| Compound | Space group | System | Theory | Remark | Result | experimental value |
|---|---|---|---|---|---|---|
| Al2PAsO8 | Cmmm | +2.4% shear strain between [001] and [100] | r2SCAN | - | lowest optical phonon at the zone centre (negative if imaginary) 191.3 cm⁻¹ | - |
| rhombohedral Cd3BeS2Se2 | R3m, no. 160 | - | PBEsol | - | lowest optical phonon at the zone centre (negative if imaginary) 27.96 cm⁻¹ | - |
| orthorhombic RbSr3ZnPAs2 | Pmm2, no. 25 | - | PET-OMAD-S (machine-learned potential) | - | lowest optical phonon at the zone centre (negative if imaginary) -40.99 cm⁻¹ | - |
| tetragonal YScCu2O2Se2 | P4mm, no. 99 | - | PBEsol | - | lowest optical phonon at the zone centre (negative if imaginary) 53.00 cm⁻¹ | - |
| orthorhombic Cd3ZnTe3S | Pmm2, no. 25 | -2% uniaxial strain along [001] | PBEsol | - | lowest optical phonon at the zone centre (negative if imaginary) 29.78 cm⁻¹ | - |
| L12 Ni3Pd | Pm-3m | - | PBEsol | - | lowest optical phonon at the zone centre (negative if imaginary) 170.9 cm⁻¹ | - |
| tetragonal InGa2P3 | I-4m2, no. 119 | at 2 GPa | PBEsol | - | lowest optical phonon at the zone centre (negative if imaginary) 68.60 cm⁻¹; mean lattice thermal conductivity at 300 K 45.16 W/(m K); lattice thermal conductivity across the c axis at 300 K 51.15 W/(m K); mean lattice thermal conductivity at 300 K with a single isotope of each element 47.28 W/(m K) | - |
| orthorhombic InHCl | Immm, no. 71 | - | r2SCAN | doubtful: it relaxed to a cell whose proportions differ from the given one's by over 8% | lowest optical phonon at the zone centre (negative if imaginary) -95.58 cm⁻¹; mean electronic relative permittivity 2.976; long-wavelength refractive index (mean over directions) 1.725 | - |
| cubic ScRhZn4 | F-43m, no. 216 | +2.4% uniaxial strain along [001], other dimensions held | PBEsol | - | lowest optical phonon at the zone centre (negative if imaginary) 88.28 cm⁻¹ | - |
| hexagonal TiNiGa | P-62m, no. 189 | - | MACE-MPA-0 (machine-learned potential) | - | lowest optical phonon at the zone centre (negative if imaginary) 115.4 cm⁻¹ | - |
| tetragonal Mg2Sc2Cu | I4/mmm, no. 139 | - | LDA | - | lowest optical phonon at the zone centre (negative if imaginary) 104.4 cm⁻¹ | - |
| LaBiAl2O6 | Imm2 | - | PBEsol | - | lowest optical phonon at the zone centre (negative if imaginary) 26.59 cm⁻¹; mean electronic relative permittivity 5.752; long-wavelength refractive index (mean over directions) 2.398 | - |
| 2H-SnS2 | P-3m1 | at 1.5 GPa | rev-vdW-DF2 | - | lowest optical phonon at the zone centre (negative if imaginary) 198.9 cm⁻¹; mean lattice thermal conductivity at 300 K 9.924 W/(m K); lattice thermal conductivity across the c axis at 300 K 13.33 W/(m K); mean lattice thermal conductivity at 300 K with a single isotope of each element 10.17 W/(m K) | SnS2 (P-3m1): thermal conductivity 3.45 W/(m K) (nanostructure, 16 nm, in the basal plane, 295 K, microfabricated thermoelectric measurement platform) |
| tetragonal zirconia | - | +1% biaxial strain in the (100) plane | r2SCAN | - | lowest optical phonon at the zone centre (negative if imaginary) 59.03 cm⁻¹; mean lattice thermal conductivity at 300 K 4.572 W/(m K); lattice thermal conductivity across the c axis at 300 K 5.119 W/(m K); lattice thermal conductivity along the c axis at 300 K 3.479 W/(m K); mean lattice thermal conductivity at 300 K with a single isotope of each element 4.584 W/(m K) | unstrained ZrO2 (tetragonal (Y-TZP), P42/nmc): thermal conductivity 3 W/(m K) (ceramic, yttria-stabilised); unstrained ZrO2 (tetragonal, P42/nmc): thermal conductivity 2.5 W/(m K) (ceramic, 293 K, Y2O3-stabilised (Y-TZP)), thermal conductivity 3 W/(m K) (ceramic, yttria-stabilised (Y-TZP)) |
| Zr2CrAu | Fm-3m | - | PET-OMat-S (machine-learned potential) | - | lowest optical phonon at the zone centre (negative if imaginary) 112.0 cm⁻¹ | - |
| cubic RbCsS | F-43m, no. 216 | - | PET-MAD-S 1.6 (machine-learned potential) | - | lowest optical phonon at the zone centre (negative if imaginary) 68.98 cm⁻¹ | - |
| Ag3Pt4Zn | I4/mmm | on the lattice of Mg3Pt4Zn | PBEsol | - | lowest optical phonon at the zone centre (negative if imaginary) 83.55 cm⁻¹ | - |
| tetragonal Ba4GeP | P4/mmm, no. 123 | +5.4% shear strain between [110] and [001] | HSE06 | - | lowest optical phonon at the zone centre (negative if imaginary) 31.56 cm⁻¹ | - |
| Hf4AgC2S | P-6m2 | - | PBEsol | - | lowest optical phonon at the zone centre (negative if imaginary) 54.38 cm⁻¹; resistivity from phonons at 300 K (in the basal plane) 35.62 μΩ cm; resistivity from phonons at 300 K (along c) 85.04 μΩ cm; electron-phonon coupling constant λ 0.616; electrons' mean free path at 300 K 4.380 nm | - |
| ZrRu6Si4 | P-6m2 | - | r2SCAN | - | lowest optical phonon at the zone centre (negative if imaginary) 91.82 cm⁻¹ | - |
| tetragonal NbFeNiSi2 | I-4m2, no. 119 | on the lattice of ZrFeNiSi2 | HSE06 | - | lowest optical phonon at the zone centre (negative if imaginary) 104.6 cm⁻¹ | - |
| hexagonal WAlB4 | P6/mmm, no. 191 | - | PBEsol | - | lowest optical phonon at the zone centre (negative if imaginary) 118.9 cm⁻¹ | - |
| stannite Cu2MnSnS4 | I-42m | +0.5% biaxial strain in the (110) plane | PET-OMat-S (machine-learned potential) | - | lowest optical phonon at the zone centre (negative if imaginary) 71.24 cm⁻¹ | - |
| Ba4SeTe3 | Cmmm | - | PET-MAD-S 1.6 (machine-learned potential) | - | lowest optical phonon at the zone centre (negative if imaginary) 43.72 cm⁻¹; mean lattice thermal conductivity at 300 K 4.125 W/(m K); mean lattice thermal conductivity at 300 K with a single isotope of each element 4.173 W/(m K) | - |